DFT results

SrCo2P2 (space group I4/mmm) | DFT (LDA) | density of states within about 0.2 eV of the Fermi energy: 0.917 states/eV per atom | spin polarisation near the Fermi level: 6.99 % | max. atomic spin moment ms: 0.086 Bohr magnetons
ScRh6C2S2 (space group Pm, #6) | DFT-PBE | density of states within about 0.4 eV of the Fermi energy: 0.618 states/eV per atom
NbWS3Se (space group P3m1, #156) | PBE+D3(BJ) | density of states within about 0.2 eV of the Fermi energy: 0.451 states/eV per atom | ħω_p (directional average): 2.319 eV | ab-plane unscreened plasma frequency: 2.716 eV | Drude plasma energy ħω_p along the c axis: 1.175 eV | ρ0λ averaged over transport directions: 27.50 10⁻¹⁶ Ω m² | product of resistivity and electron mean free path in the ab plane: 19.77 10⁻¹⁶ Ω m²
Fe2PtNi (space group Pmmm, #47) | EAM (force field) (remark: without LO-TO splitting) | ω_max(Γ): 280 cm-1
W2Mo3 (space group C2/m), +1.5% uniaxial strain along [100] | DFT-r2SCAN | density of states within about 0.2 eV of the Fermi energy: 0.506 states/eV per atom | strain energy Es: 4.066 meV atom⁻¹ | tension-positive uniaxial stress: 5.695 GPa
L10 ZnPt (space group P4/mmm) | SCAN | atomic volume: 14 Å3/atom [observed: volume 14.40 Å³/atom (diffraction)]
LuSBr (space group Pmmn, #59) | rev-vdW-DF2 | hole effective mass mh* harmonically averaged over directions: 0.484 m0
Pd2Cu2InGa (space group P-6m2, #187) | MACE-MPA-0 (machine-learned potential) | bulk modulus B: 126 GPa
SnMoS4 (space group P3m1, #156), at 2 GPa | rev-vdW-DF2 | cell parameter a: 3.447 Å | lattice constant c: 11.35 Å | calculated density: 4.878 g/cm^3 | mean nearest-neighbor separation: 2.491 Å | shortest Sn–neighbor distance in the first coordination shell: 2.525 Å | largest Sn–ligand distance in the first coordination shell: 2.529 Å
AuCu3Sn4 (space group P2/m, #10), -1.5% uniaxial strain along [100] | DFT-PBEsol (remark: doubtful: the k-mesh, or the interpolation on it, may be too coarse) | density of states within about 0.2 eV of the Fermi energy: 0.314 states/eV per atom
Pb5C4Ge (space group R3m, #160), at 2 GPa | PW91 | atomic volume: 22 Å3/atom
NbFeSb (space group F-43m), +1.5% uniaxial strain along [001] | GW (G₀W₀@PBEsol) | calculated minimum direct band gap: 0.862 eV
LiPd2Mg (space group Fm-3m, #225) | DFT-r2SCAN | bulk modulus B: 92 GPa
CaHfCd6 (space group P4/mmm), -0.8% uniaxial strain along [100] | PET-OMat-S (machine-learned potential) | atomic volume: 23 Å3/atom
GaBAs2 (space group P-4m2, #115), on the lattice of AlBAs2 | DFT-PBE | mean nearest-neighbor separation: 2.238 Å | average of the 4 shortest interatomic distances from the Ga site: 2.422 Å
ordered TiGe0.25Si1.75 (space group C2, #5) | DFT-r2SCAN | atomic volume: 14 Å3/atom
ordered Si0.5Ge0.5 (space group P3m1, #156), at 4 GPa | DFT-PBE | lowest optical phonon frequency at Γ (imaginary shown as negative): 53.03 cm-1
YNbO4 (space group P-4m2, #115), at 12 GPa | DFT-PBEsol (remark: doubtful) | electron effective mass: 0.58 m0
KAlO2 (space group Fd-3m), on the lattice of RbAlO2 | HSE06@PBE | calculated minimum direct band gap: 4.450 eV
YSc4N5 (space group R-3m, #166) | MACE-MPA-0+D3(BJ) (machine-learned potential) | atomic volume: 12 Å3/atom
Ba2SnZrO6 (space group P4/mmm, #123) | DFT (LDA) | calculated energy band gap: 2.2 eV [observed: BaZr0.5Sn0.5O3 (alloy, Pm-3m): band gap 4.2 eV (UV-vis diffuse reflectance at room temperature)]
BAlPSb (space group P3m1, #156) | DFT-PBEsol | density of states within about 0.2 eV of the Fermi energy: 0.347 states/eV per atom | average Fermi velocity: 8.753 10⁵ m/s
6H-SiC (space group P6_3mc, #186) | GW (G₀W₀@PBEsol) | calculated minimum direct band gap: 4.050 eV [observed: SiC (3C, F-43m): smallest direct gap 6.0 eV (298 K)]
Mn2PBr (space group P3m1, #156) | PET-OMat-S (machine-learned potential) (remark: doubtful: it includes the strain energy of another functional's geometry) | enthalpy of formation: -0.1 eV per atom
Cs2Cu2TiSe4 (space group P4_2/mcm, #132), -1% biaxial strain in the (001) plane | PET-MAD-S 1.6 (machine-learned potential) | atomic volume: 27 Å3/atom [observed: unstrained Cs2Cu2TiSe4 (P42/mcm): volume 27.08 Å³/atom (153 K, diffraction)]
TaWS2Se2 (space group P3m1) | PBE+D3(BJ) | atomic volume: 19 Å3/atom
CaLiBi (space group P4/nmm, #129) | DFT-PBEsol (remark: doubtful) | electron effective mass: 0.95 m0
ScTaC2 (space group R-3m, #166) | DFT-PBE | bulk modulus B: 238 GPa
LaMn2Ge2 (space group I4/mmm, #139), -4.5% biaxial strain in the (001) plane, other dimensions held | DFT-PBEsol | net spin moment: 0.8 Bohr magnetons per atom [observed: unstrained LaMn2Ge2 (I4/mmm): saturation moment per atom 0.62 μB (single crystal, 0 K, magnetization)]
galena (PbS) | DFT-PBE | atomic volume: 27 Å3/atom [observed: volume 25.91 Å³/atom (150 K, diffraction)]
La2Ag3Au3Al4 (space group Amm2) | DFT-PBEsol (remark: doubtful: it includes the strain energy of another functional's geometry) | enthalpy of formation: -0.5 eV per atom
SrCaCo2O5 (space group Pmmm, #47) | DFT-PBEsol | largest O–ligand distance in the first coordination shell: 1.998 Å